Sr2PdAg3Zn4 in P-4m2 by PBEsol => ΔHf -0.3 eV atom⁻¹
PdAgF4 in P21/c, (001) surface, 11.2 Å film by HSE06 => electron affinity 7.1 eV
PbBiO2F(0 0 1) surface in P2_1/m, 14.4 Å thick by LDA => ionization potential 4.9 eV
AgSnAsTe3 in P21/m by SCAN+rVV10 => ΔHf 0.0 eV atom⁻¹
Cs2UI6(10-10) surface in P-3m1, 14.3 Å thick by PBEsol (remark: doubtful: the cells may be in different spin or electronic states, so their differences needn't come from the stated change) => surface energy σ 0.1 J/m^2
Sr6IrRh in Amm2, neutral strontium monovacancy (V_Sr) (site 2 of 4), 24-atom supercell by r2SCAN+D3(BJ)-ATM+SOC => density of states N(E) averaged over approximately EF ± 0.4 eV 0.589 states/eV per atom
BeHg4Te5 in Cm by PBEsol => optical reflectivity at a wavelength of 589 nm 38.43 %, refractive index at a wavelength of 589 nm 3.338, optical extinction coefficient at a wavelength of 589 nm 1.693, refractive index at a wavelength of 193 nm 1.153, optical extinction coefficient at a wavelength of 193 nm 2.186
LaPt3Sb(1 0 0) surface in I4mm, 10.4 Å thick by r2SCAN => surface energy σ 1.0 J/m^2
ScCuSSe in C2/m, (110) surface, 10.7 Å film by HSE06 => ionization potential 6.0 eV
Co3Zn2Ge2 in R-3m by rVV10 (remark: doubtful: it includes the strain energy of another functional's geometry) => ΔHf -0.1 eV atom⁻¹
ruthenium monosulfide in P4/nmm, ultrathin sheet, 1 layer thick by r2SCAN+D3(BJ) => cleavage energy Ecl 0.5 J/m^2
Rb2GeBr2I2(0 0 1) surface in I4/mmm, 9.1 Å thick by r2SCAN => theoretical band gap Eg 1.4 eV
zinc diarsenide in P4_32_12 by MS0 (remark: doubtful: it includes the strain energy of another functional's geometry) => ΔHf -0.2 eV atom⁻¹; vs lab value: ZnAs2 (P21/c): formation enthalpy = -73.61 kJ/mol (emf of a molten-salt cell)
cesium nickel bromide in P6_3/mmc by optPBE-vdW => max. atomic spin moment ms 1.378 μ_B
SbTaO4 in Pnna, nitrogen at the oxygen position (N_O) (2-fold site), 6.25% N-doped by LDA => net spin magnetisation per cell 1 μ_B, max. atomic spin moment ms 0.253 μ_B
Pd7SnP2Te2 in I4/mmm, chlorine at the tellurium position (Cl_Te), 1-in-4 replacement by LDA (remark: doubtful: it includes the strain energy of another functional's geometry) => substitutional energy -0.1 eV